ilmenite-type MnGeO3 (R-3) / optB88-vdW / total magnetic moment per atom 0.0 μ_B/atom
AlIn5SbAs5 (No. 1) / r²SCAN / computed bandgap energy 0.3 eV
Pt3Sn2Pb (R32) / LDA / DOS within ~0.4 eV of E_F 0.399 states/eV per atom
ordered Mo3Sn0.5Ge0.5 (No. 200) / r²SCAN / longitudinal wave speed c_L in a polycrystal 6.282 km/s / polycrystalline transverse sound velocity 3.424 km/s / Debye temperature (elastic) 452.6 K
Mn2YBiO6 (No. 146), same cell size and shape as Mg2YBiO6 / HSE06 / total magnetic moment per atom 0.8 μ_B/atom
Na5CuO2Te (P4/mmm) / PET-MAD-S 1.6 (machine-learned potential) / mean atomic volume 20 Å³ per atom
Cs3Rb5S4 (Pm) / r²SCAN / mean atomic volume 38 Å³ per atom
Ni2Sn3 (No. 164) / vdW-DF2 / ρ × λ parallel to the c axis 9.952 10⁻¹⁶ Ω m²
BaSiO3 (R-3m), -4.5% uniaxial strain along [1-100] / r²SCAN / total (electronic + ionic) dielectric constant 30 [expt.: unstrained BaSiO3 (P212121): static permittivity = 11.1 (polycrystal, 92.4% dense, Hakki-Coleman resonator)]
Ga7P3As3Sb (R3m), -1.2% uniaxial strain along [0001] / PBEsol / mean atomic volume 22 Å³ per atom
defect chalcopyrite zinc aluminum selenide / r²SCAN / density ρ 4.276 g/cm^3 / average nearest-neighbor distance 2.408 angstrom / lattice parameter a 5.571 angstrom / length of lattice vector c 10.89 angstrom / minimum nearest-neighbour distance for Zn 2.469 angstrom [expt.: density = 4.37 g/cm³ (chalcopyrite type), a = 5.5, c = 10.9 Å]
ZrS2Br2 (No. 12), +2% biaxial strain parallel to (001) / LDA / strain energy per atom 5.358 meV per atom / avg. in-plane stress (+ = tension) 1.712 GPa